{"formula": "orthorhombic CaFeOS", "sg": "#36", "xc": "PBE0", "largest spin moment on one atom [μB]": 3.443}
{"formula": "hexagonal Fe6PbCSn3", "sg": "#194", "xc": "GGA-PBE", "largest spin moment on one atom [μB]": 1.940}
{"formula": "tetragonal ZnCdCuO3", "sg": "#99", "xc": "HSE03", "remark": "doubtful: a missing or small moment may come from starting with too little spin, or none", "largest spin moment on one atom [μB]": 0.003}
{"formula": "rhombohedral Li5CoF8", "sg": "#166", "xc": "r²SCAN", "largest spin moment on one atom [μB]": 3.220}
{"formula": "trigonal GaVCGe", "sg": "#156", "case": "at 1.5 GPa", "xc": "DFT-LDA", "remark": "doubtful", "largest spin moment on one atom [μB]": 1.528}
{"formula": "rhombohedral KCo3Al8O17", "sg": "#160", "xc": "PBE+U", "largest spin moment on one atom [μB]": 0.000}
{"formula": "monoclinic MoCrO3F2", "sg": "#11", "xc": "PBE+U", "largest spin moment on one atom [μB]": 3.730}
{"formula": "orthorhombic Ag2MnAlF7", "sg": "#46", "xc": "r²SCAN", "largest spin moment on one atom [μB]": 4.620}
{"formula": "tetragonal LiLaNi2F8", "sg": "#97", "xc": "PBE+U", "largest spin moment on one atom [μB]": 1.840}
{"formula": "monoclinic Na2BaFe4F12", "sg": "#8", "xc": "PBE+U", "largest spin moment on one atom [μB]": 3.780}
{"formula": "monoclinic MgZnCo2F10", "sg": "#5", "xc": "PBE0", "largest spin moment on one atom [μB]": 3.131}
{"formula": "orthorhombic AgFeF3", "sg": "#62", "xc": "PBE+U", "largest spin moment on one atom [μB]": 3.770}
{"formula": "monoclinic ZrTiV2O8", "sg": "#8", "xc": "HSE", "largest spin moment on one atom [μB]": 0.723}
{"formula": "Pb2NiWO6", "sg": "I4/m", "xc": "mBJ", "largest spin moment on one atom [μB]": 1.804}
{"formula": "rhombohedral GeCrTe3", "sg": "#148", "case": "-2% biaxial strain in the (0001) plane", "xc": "DFT-LDA", "largest spin moment on one atom [μB]": 3.407, "experiment": "unstrained GeCrTe3 (layered van der Waals crystal, ferromagnetic, R-3): ordered moment = 3 μB (single crystal, for Cr, 10 K, magnetization)"}
{"formula": "monoclinic LiTl2VF6", "sg": "#15", "xc": "r²SCAN", "largest spin moment on one atom [μB]": 1.860}
{"formula": "tetragonal Na2Mn2PAs", "sg": "#99", "case": "spins alternating (100) planes", "xc": "AM05", "largest spin moment on one atom [μB]": 2.977}
{"formula": "orthorhombic SrScFe2O5", "sg": "#51", "xc": "r²SCAN", "largest spin moment on one atom [μB]": 3.900}
{"formula": "double perovskite Y2MnNiO6", "xc": "PBE+U", "largest spin moment on one atom [μB]": 3.170, "experiment": "ordered moment = 3.12 μB (for Mn, 10 K, neutron powder diffraction)"}
{"formula": "TiRuAl2", "sg": "Fm-3m", "case": "at 4.5 GPa", "xc": "GGA-PBE", "remark": "doubtful", "largest spin moment on one atom [μB]": 0.358}
{"formula": "rhombohedral VO", "sg": "#166", "case": "-0.5% uniaxial strain along [0001]", "xc": "PBE+U", "largest spin moment on one atom [μB]": 2.494, "energy relative to the unstrained cell [meV/atom]": 0.126, "uniaxial stress, positive in tension [GPa]": -0.761}
{"formula": "monoclinic K2Mn2Nb4O13", "sg": "#12", "xc": "r²SCAN", "largest spin moment on one atom [μB]": 4.500}
{"formula": "monoclinic LiNiP2O7", "sg": "#5", "case": "-0.8% biaxial strain in the (100) plane", "xc": "HSEsol", "largest spin moment on one atom [μB]": 0.915}
{"formula": "triclinic Sr2VSO6", "sg": "#2", "xc": "r²SCAN", "largest spin moment on one atom [μB]": 1.830}
{"formula": "monoclinic HfVSn2S8", "sg": "#12", "xc": "HSE", "largest spin moment on one atom [μB]": 0.954}
{"formula": "cubic MgCdCr4Se8", "sg": "#216", "case": "spins ferromagnetic", "xc": "rSCAN", "largest spin moment on one atom [μB]": 3.124}
{"formula": "BeCuO2", "sg": "I-42d", "xc": "vdW-DF-cx", "largest spin moment on one atom [μB]": 0.580}
{"formula": "spinel MnIn2O4", "case": "+1.5% biaxial strain in the (001) plane, other dimensions held", "xc": "GGA-PBE", "largest spin moment on one atom [μB]": 4.036, "energy relative to the unstrained cell [meV/atom]": 5.305, "mean in-plane stress, positive in tension [GPa]": 4.064}
{"formula": "VTe2", "case": "sheet", "xc": "r²SCAN", "largest spin moment on one atom [μB]": 1.212}
{"formula": "rhombohedral GdCu3Ga7", "sg": "#167", "xc": "PBE+U", "largest spin moment on one atom [μB]": 6.920}
{"formula": "cubic Be6Ni7Ge2", "sg": "#227", "xc": "GGA-PBE", "largest spin moment on one atom [μB]": 0.000}
{"formula": "Pb3Fe2Si4O14", "sg": "P321", "xc": "PBE+U", "largest spin moment on one atom [μB]": 4.190}